chalcopyrite CdGeAs2 (I-42d, No. 122) | DFT-PBEsol | shear modulus (Hill average) 28.71 GPa | Young's modulus (Hill average) 74.41 GPa | elastic constant C11 89.05 GPa | elastic constant C12 47.60 GPa | elastic constant C13 48.52 GPa | elastic constant C33 80.13 GPa; vs expt.: shear modulus = 28 GPa, Young's modulus = 76.2 GPa, C11 = 98 GPa (single crystal), C12 = 59.6 GPa (tetragonal, single crystal, 298 K), C13 = 59.7 GPa (tetragonal, single crystal, 298 K), C33 = 86.6 GPa (single crystal)
Co2NiSi6 (I4/mmm), (100) surface, 7.5 Å film | WC | work function 5.0 eV
NbTaAsP (Imm2, No. 44), (010) surface, d_slab = 6.8 Å | DFT (LDA) (remark: doubtful: it includes the strain energy of another functional's geometry) | surface energy 2.8 J/m2
antiperovskite Ca3NBi (Pm-3m) | DFT-PBEsol | mean electron mass 0.13 m_e
body-centered cubic W, (111) surface, d_slab = 10.1 Å | DFT-PBE | density of states at the Fermi level 0.646 states/eV per atom
TlLaMg (P-62m, No. 189) | LAK | density of states within about 0.4 eV of the Fermi level 0.367 states/eV per atom
TiSiO4 (Pmn2_1, No. 31) | DFT-PBE | mean electron mass 1.20 m_e
Al4CuPt (P4/mmm, No. 123), (101) surface, d_slab = 6.7 Å | DFT-PBEsol | calculated band gap 0.0 eV
WNb (P2_1/m, No. 11), (001) surface, d_slab = 10.6 Å | DFT-PBE | surface energy 2.8 J/m2
Cd3Hg3Se2Te4 (P1), I substituting for Se (site 1 of 2), 1 in 4 | DFT (r2SCAN) | lattice constant a 4.634 Å | lattice constant b 7.969 Å | lattice constant c 12.13 Å | mean distance from the doped site to its 4 nearest neighbours 3.155 Å | change in volume per atom 4.270 %
CrSBr (Pmmn, No. 59) | rVV10 | largest spin moment on one atom 2.695 μB; vs expt.: ordered moment = 3.09 μB (orthorhombic FeOCl-type, for Cr, 1.8 K, neutron powder diffraction)
H2MnO2 (C2/m, No. 12), Bi_{Mn} center, substitution level 1/6 | rev-vdW-DF2 | substitution energy 2.1 eV
Pb3S2Se (I4/mmm, No. 139) | DFT (LDA) (remark: doubtful: it includes the strain energy of another functional's geometry) | energy of formation -0.6 eV/atom
proustite Ag3AsS3, P_{As} center, substitution level 1/4 | HSE06@PBE | calculated widest gap near the Fermi level 1.717 eV | calculated gap between filled and empty levels 1.717 eV; vs expt.: undoped Ag3AsS3 (R3c): band gap = 2.0 eV (approximate)
GaIn2As3 (I-4m2, No. 119), neutral V_{In} center, pure-element reservoirs, 30-atom supercell | DFT (r2SCAN) (remark: doubtful: it includes the strain energy of another functional's geometry) | defect formation energy 3.8 eV
GeSi2N4 (R3m), neutral Ge vacancy (4-fold site), 28-atom cell, from the pure elements | DFT (r2SCAN) (remark: doubtful: it includes the strain energy of another functional's geometry) | defect formation energy 8.7 eV
Bi2Se3 (Pnma, No. 62) | r²SCAN0 | calculated widest gap near the Fermi level 2.264 eV | calculated gap between filled and empty levels 2.264 eV; vs expt.: Bi2Se3 (rhombohedral tetradymite, R-3m): band gap = 0.22 eV (10 K, luminescence)
Ge2Al2S5 (P-3m1), sheet, 1 layer | DFT (r2SCAN) | electron affinity 5.4 eV
Ga13C2 (R-3m, No. 166) | PBE+D3(BJ) (remark: doubtful) | density of states within about 0.4 eV of the Fermi level 0.251 states/eV per atom
InGa4AlN6 (P3m1), neutral Ga vacancy (site 2 of 4), 36-atom cell | PBEsol+D3 | net spin moment of the cell 3 μB | largest spin moment on one atom 0.624 μB
Li3Al2GaO6 (C2/m) | r²SCAN+D3(BJ)-ATM | mean electron mass 0.54 m_e
Cd5STe4 (R3m, No. 160), (11-20) surface, d_slab = 8.9 Å | DFT (LDA) | electron affinity 4.2 eV
SnSiC2 (P3m1, No. 156), Bi_{Sn} center (site 3 of 3), dopant: Bi, 11.1% | DFT-PBE | calculated widest gap near the Fermi level 0.681 eV | calculated gap between filled and empty levels 0.115 eV
chalcopyrite MgSiAs2, (110) surface, d_slab = 12.6 Å | WC | electron affinity 4.2 eV